DFT results

Crystal, Space group, System, Method, Remark, Computed Eg [eV], experimental value
CsCl-type CsBr, -, -, HSE06@PBE, -, 5.34, "band gap 7.3 eV (CsCl type, mostly low-temperature values)"
In3GaP3As, "Cm, #8", -, PBE+D3(BJ)+SOC, -, 0.25, -
TiTaN2, P-3m1, "(10-10) surface, 7.6 Å film", GGA-PBEsol, -, 0.00, -
ordered TaTe0.5S1.5, -, 2D slab, HSE06 hybrid DFT, -, 0.00, -
monoclinic Ga2O3, -, "(100) face, 11.9-Å-thick slab", HSE06@PBE, -, 3.95, "bulk Ga2O3 (β, C2/m): optical gap 4.7 eV (single crystal, (100) face, UV transmission)"
AlGaO3, "R3c, #161", -, DFT-LDA, -, 4.16, "AlGaO3 (alloy, R-3c): band gap 6.45 eV (film, XPS energy-loss onset)"
NaCuSe, "P4/nmm, #129", "(100) face, 10.1-Å-thick slab", GGA-PBEsol, doubtful: the gap is so narrow that the bands may be crossed or inverted, 0.05, -
ST12 Ge, -, "(001) face, slab thickness 10.5 Å, H-passivated", r2SCAN meta-GGA, -, 1.46, -
SrNi2Ge2, I4/mmm, "(100) surface, 4.1 Å film", vdW-DF-C09, -, 0.00, "bulk SrNi2Ge2 (ThCr2Si2 type, I4/mmm): band gap 0 eV (a metal, no gap)"
SnSi7GeC7, "R3m, #160", -, RPBE, -, 0.00, -
ordered Ge0.5Si0.5O2, "Cmmm, #65", "(010) face, 12.3-Å-thick slab", PBE+D3(BJ), -, 2.21, -
CrOCl, "Pmmn, #59", "2D slab, 2-layer stack", GGA-PBE, -, 0.89, bulk CrOCl (Pmmn): band gap 2.8 eV
LiBi2, "Cmcm, #63", "(010) face, 7.6-Å-thick slab", rVV10, -, 0.00, -
CaSn, "Cmcm, #63", "(010) face, 16.9-Å-thick slab", DFT-LDA, -, 0.00, -
B20 NiSi, P213, "(001) surface, 11.3 Å film", GGA-PBEsol, -, 0.00, "bulk NiSi (Pnma): band gap 0 eV (metallic, no gap)"
L11 CuNi, "R-3m, #166", -, r2SCAN meta-GGA, -, 0.00, -
LiCoAs, P4/nmm, "(001) surface, 18.2 Å film", GGA-PBEsol, -, 0.00, -
In3P2As, "Imm2, #44", "(100) face, 4.2-Å-thick slab", PBE0, -, 3.08, -
hcp Y, -, -, r2SCAN meta-GGA, -, 0.00, "band gap 0 eV (α, a metal, no gap)"
ordered Hf0.5Ti0.5O2, "Pmc21, #26", -, GGA-PBEsol, -, 2.75, "Hf0.5Ti0.5O2 (orthorhombic, Pbcn): optical gap 3.42 eV (film, annealed, indirect allowed transition, XPS Hf:Ti 0.38:0.62, optical absorption)"
WNi, "P4/mmm, #123", -, LDA (VWN), -, 0.00, -
M'-YTaO4, "P2/c, #13", "(010) face, 16.6-Å-thick slab", HSE06@PBE, -, 5.98, "YTaO4 (P2/c): optical gap 5.1 eV (at an unstated temperature, from absorption and luminescence, on a powder)"
Re2Ni4GaAl, C2/m, "(100) surface, 10.6 Å film", GGA-PBEsol, -, 0.00, -
PtPdSi2, "Pmn21, #31", "(100) face, 7.2-Å-thick slab", GGA-PBE, -, 0.00, -